Simulation summary

Within HSE06@PBE, InGaAlP3 in Cm (-4.5% uniaxial deformation along [010], cell otherwise fixed) is found to have a calculated direct band gap of 1.985 eV.
Ga7PAs6 in R3 was studied in PET-MAD-S 1.6 (machine-learned potential), where its min. optical phonon freq. at Γ (imag. as negative) equals 84.07 cm^-1.
Within PBEsol, YSc3AlN5 in Cm (+1% biaxial strain parallel to (010)) is found to have an a of 10.05 Å, a b-axis length of 4.499 Å, a c-axis length of 7.102 Å, a density of 4.636 g cm⁻³, an average nearest-neighbour interatomic distance of 2.154 Å and a shortest center-to-vertex distance in the N coordination polyhedron of 2.067 Å.
Fe in I4/mmm (-1% biaxial strain in the (100) plane) was studied in PBE, where its cell volume per atom equals 10.6 Å3/atom. In the lab, unstrained Fe (Im-3m) shows a volume of 11.64 Å³/atom (10 K, diffraction).
Within PBEsol, CaCl2-type calcium bromide is found to have a min. optical phonon freq. at Γ (imag. as negative) of 36.45 cm^-1, a mean high-frequency relative permittivity of 3.315 and a direction-averaged n(0) of 1.821.
Pt2AuSn in Fm-3m was studied in PBEsol, where its density of electronic states g(E) within roughly 0.2 eV on either side of the Fermi level equals 0.464 states/eV per atom and its average vF equals 8.664 10⁵ m/s.
titanium arsenide in Fm-3m (in the ZrAs lattice) was studied in PBEsol (remark: without LO-TO splitting), where its highest Γ-point phonon frequency equals 189 cm^-1.
ε-FeSi in P213 was studied in GW (G₀W₀@PBE) (remark: doubtful: the step to a band edge, which was taken from another method's bands, may not hold here), where its calculated bandgap equals 0.21 eV. Experiment gives it a band gap of 0.06 eV (ε, B20).
trigonal Se in P3221 (-0.8% uniaxial strain along [11-20]) was studied in PBE+D3(BJ), where its average transverse strain equals 0.182 %.
Within rev-vdW-DF2, PtPdTe2S2 in Pm (+1.6% biaxial strain parallel to (001), zero out-of-plane strain) is found to have a density of electronic states g(E) within roughly 0.2 eV on either side of the Fermi level of 0.365 states/eV per atom, a strain energy per atom of 5.061 meV/atom and an average of the two in-plane principal stresses (tension taken as positive) of 2.410 GPa.
Within PBE, Sm2Ni3Si5 in Ibam is found to have an a of 9.623 Å, a b-axis length of 11.29 Å and a c-axis length of 5.704 Å.
Ti7NiSi8 in Cm (-0.8% biaxial strain parallel to (100)) was studied in PBEsol, where its a equals 9.886 Å, its b-axis length equals 7.174 Å, its c-axis length equals 8.003 Å, its density equals 4.540 g cm⁻³, its average nearest-neighbour interatomic distance equals 2.438 Å and its shortest center-to-vertex distance in the Si coordination polyhedron equals 2.356 Å.